compound; symmetry; system; theory; remark; result; expt.
beta-K2SO4; -; -; HSE06; the highest polar mode's; TO phonon at Γ 1184 cm⁻¹; -
orthorhombic LuSi; #63; -; PBE+D3; -; formation energy -0.9 eV/atom; -
zircon-type HoVO4; -; -; PBE+U; -; formation energy -3.2 eV/atom; -
stibnite (Sb2S3); -; geometry optimized at the r²SCAN+rVV10 level; HSE06, changed by as much as spin-orbit coupling changes the semilocal one; -; calculated band gap 1.8 eV; band gap = 1.7 eV (orthorhombic, 300 K)
K2B4O7; P-1; -; r²SCAN+D3; -; "lattice constant a 6.474 Å; lattice constant b 9.510 Å; lattice constant c 10.355 Å; cell angle α 89.48 degrees; cell angle β 77.23 degrees; cell angle γ 78.73 degrees"; -
cubic La3Te4; #220; -; vdW-DF3-opt2; -; formation energy -1.6 eV/atom; -
HfAu2; I4/mmm; -; MACE-MPA-0 (a learned potential that was trained on PBE), at its own relaxed structure and not DFT's; -; formation energy -0.6 eV/atom; -
K3Cu3Th2S7; Cmcm; on the r2SCAN structure; PBEsol-1/2; -; calculated band gap 2.8 eV; optical gap = 2.49 eV (at an unstated temperature, by optical spectroscopy)
monoclinic AuTeI; #14; -; revTPSS; -; volume 35 Å³/atom; volume = 32.36 Å³/atom (diffraction)
rock-salt YN; -; -; HSE06; -; formation energy -1.8 eV/atom; formation enthalpy = -71.5 kcal/mol, or -1.55 eV/atom (fcc, 298 K)
monoclinic CsBiGeS4; #14; -; vdW-DF2; -; formation energy -0.7 eV/atom; -
B1 LiF; -; -; PET-MAD, harmonic, on a structure that the potential relaxed and DFT didn't; -; TO phonon at Γ 306 cm⁻¹; zone-centre TO phonon = 307 cm⁻¹ (cubic)
CsCl-type TlBr; Pm-3m; -; HSE06+D3; -; calculated least direct gap 2.42 eV; smallest direct gap = 3.02 eV
SrFe2As2; I4/mmm; -; rev-vdW-DF2; -; formation energy -0.6 eV/atom; -
matlockite-type SrClF; #129; -; PBE0; -; calculated least direct gap 8.11 eV; -
orthorhombic CaSnO3; #62; -; r²SCANh; -; calculated band gap 4.2 eV; band gap = 4.4 eV (orthorhombic perovskite)
hexagonal K3SmGa3B12S12I; #182; -; PBEsol; -; formation energy -0.8 eV/atom; -
orthorhombic CuGeO3; #51; -; B3LYP; -; electronic permittivity 3.15; electronic permittivity = 3.5 (along x, axis labelled x in source)
Ta4AlC3; P63/mmc; -; OFR2; -; volume 13 Å³/atom; volume = 12.64 Å³/atom (293 K, diffraction)
rhombohedral Li3Al2; #166; -; B3LYP; -; formation energy -0.3 eV/atom; -
orthorhombic HgCl2; #62; -; HSE06; it relaxed far from the starting structure; volume 32 Å³/atom; volume = 27.37 Å³/atom (diffraction)
trigonal Cs3Sb2Cl9; #150; -; r²SCANh; -; calculated band gap 3.0 eV; optical gap = 2.86 eV (single crystal, 295 K, UV-vis absorption edge)
H3PO4; P21/c; -; r²SCAN+rVV10; -; volume 9 Å³/atom; volume = 9.01 Å³/atom (295 K, diffraction)
ThSi2-type BaGe2; #141; -; r²SCAN0; -; "lattice constant a 4.803 Å; lattice constant c 14.562 Å"; a = 4.769, c = 14.737 Å
Ti2SnC MAX phase; P63/mmc; -; OFR2; -; formation energy -0.8 eV/atom; -
scheelite-type NaIO4; #88; -; LDA; -; formation energy -0.9 eV/atom; formation enthalpy = -429.28 kJ/mol (298 K)
hexagonal CuH; #186; -; MS2; -; "lattice constant a 2.816 Å; lattice constant c 4.528 Å"; a = 2.9, c = 4.62 Å (wurtzite (B4))
monoclinic Tl2SnS3; #12; -; OFR2; -; volume 27 Å³/atom; volume = 27.15 Å³/atom (diffraction)
orthorhombic K2O2; #64; -; vdW-DF-cx; -; volume 19 Å³/atom; volume = 19.10 Å³/atom (diffraction)
hexagonal Nd3Ga3Ge2O10S3; #190; -; PBE; -; formation energy -2.1 eV/atom; -
monoclinic LiSrBO3; #14; at the r2SCAN geometry; LC-ωPBE; -; calculated least direct gap 12.06 eV; -
sapphire (Al2O3); -; -; r2SCAN; -; "lattice constant a 4.762 Å; lattice constant c 13.002 Å"; a = 4.758 Å (sapphire)